With DFT-r2SCAN, we obtain for Pt2SnSi2 (space group #194) a calculated band gap with spin-orbit coupling of 0.00 eV.
With DFT-HSE06, we obtain for Pd4BiAs (space group C2/c) a calculated band gap with spin-orbit coupling of 0.00 eV.
Calculations on Ba7SrAu3 (space group #8) with r2SCAN+rVV10 yield a calculated band gap with spin-orbit coupling of 0.00 eV.
With DFT-HSE06, we obtain for CsLiPaTe4 (space group #11) a calculated band gap with spin-orbit coupling of 0.00 eV.
With DFT-r2SCAN, we obtain for HfTa5Nb6 (space group #71) a calculated band gap with spin-orbit coupling of 0.00 eV.
Calculations on NaY3Te4 (space group #65) with DFT-HSE06 yield a calculated band gap with spin-orbit coupling of 0.00 eV.
Calculations on YSc2Au (space group #71) with DFT-r2SCAN yield a calculated band gap with spin-orbit coupling of 0.00 eV.
Calculations on alpha-PdSn2 with DFT-r2SCAN yield a calculated band gap with spin-orbit coupling of 0.00 eV. When PdSn2 (I41/acd) is measured, the band gap is 0 eV (a metal, no gap).
With DFT-r2SCAN, we obtain for Ta2VB4 (space group #71) a calculated band gap with spin-orbit coupling of 0.00 eV.
With DFT-r2SCAN, we obtain for Ca3Ir2C (space group #15) a calculated band gap with spin-orbit coupling of 0.00 eV.
With GW (G0W0 from r2SCAN), we obtain for Mg7NiO8 (space group P4/mmm) a calculated band gap with spin-orbit coupling of 5.00 eV, a quasiparticle weight at valence top of 0.69 and a quasiparticle weight at conduction bottom of 0.67.
Calculations on Ba4PbTeBr2 (space group P2/m) with DFT-HSE06 yield a calculated band gap with spin-orbit coupling of 0.00 eV.